[r²SCAN+U] Co₂O₆Te (space group P4₂/mnm, #136): net magnetic moment = 0.00 μB/atom
[HSE06] MgBe2BP2O8(PO4) (space group I-4): volume = 10.8 Å³/atom
[PBE] PdPS (palladium phosphide sulfide) (space group C2/c, #15): volume = 20.6 Å³/atom
[PBE] Li2SrSiS4 (space group I-42m): volume = 20.7 Å³/atom
[HSE06] ClHgO₂Tl (space group C2/m, #12): volume = 19.6 Å³/atom
[r2SCAN] WC (space group R-3m): volume = 10.4 Å³/atom; vs experiment: WC (P-6m2): volume = 10.32 Å³/atom (diffraction)
[r2SCAN] Bi₂CuLa (space group P4/nmm, #129): density = 9.57 g/cm³, energy above competing phases = 22 meV/atom, cohesive energy = 3.73 eV/atom, states at Fermi level = 0.30 per eV per atom
[r2SCAN] CoNaO₅PRb (space group P2₁/m, #11): net magnetic moment = 0.00 μB/atom
[r2SCAN] double perovskite IrO₆Sr₂Y (space group P2₁/c, #14): volume = 13.7 Å³/atom
[r²SCAN+rVV10] CsCuTe₃U (space group Cmcm, #63): volume = 34.7 Å³/atom
[r²SCAN+U] FrFeF3 (space group Ama2): volume = 17.4 Å³/atom
[HSEsol] elpasolite cesium silver bismuth chloride: volume = 30.6 Å³/atom; vs experiment: volume = 31.43 Å³/atom (293 K, diffraction)
[r2SCAN] Na₃P₂Ru₂ (space group I4/mmm, #139): density = 3.73 g/cm³, energy above competing phases = -27 meV/atom, cohesive energy = 3.77 eV/atom, states at Fermi level = 0.47 per eV per atom
[r2SCAN] AcAgO3 (space group Pm-3m): volume = 13.9 Å³/atom
[r2SCAN] AgCs₂F₆ (space group I4/mmm, #139): volume = 20.6 Å³/atom
[r²SCAN+rVV10] Ag₂FeI₄ (space group I4̄2m, #121): theoretical least direct gap = 0.72 eV
[r2SCAN] O₂Sb₂Se₃Sr₂ (space group C2/c, #15): volume = 25.1 Å³/atom; vs experiment: O2Sb2Se3Sr2 (P21/c): volume = 24.05 Å³/atom (295 K, diffraction)
[r²SCAN+rVV10] AgP₂S₆Sc (space group P3̄1c, #163): energy to give off solid S = 0.50 eV per S atom, mass that the first step gives off as S = 35.4 %
[r²SCAN+rVV10] F₄NiTl₂ (space group I4/mmm, #139): density = 8.07 g/cm³, energy above competing phases = -10 meV/atom, cohesive energy = 3.98 eV/atom
[r²SCAN+rVV10] K₂RuCl₆ (potassium hexachlororuthenate(IV)) (space group I4/mmm, #139): largest atomic moment = 1.32 μB, magnetisation = 0.00 T
[PBE] orthorhombic yttrium orthoferrite: net magnetic moment = 0.00 μB/atom
[r2SCAN] YF3 (space group I-4): volume = 12.2 Å³/atom; vs experiment: YF3 (Pnma): volume = 11.95 Å³/atom (diffraction)
[r2SCAN] CMgSc₂ (space group P3̄m1, #164): theoretical band gap = 0.00 eV
[HSE06] Ra6Sb2Se3 (space group C2/m): theoretical least direct gap = 1.05 eV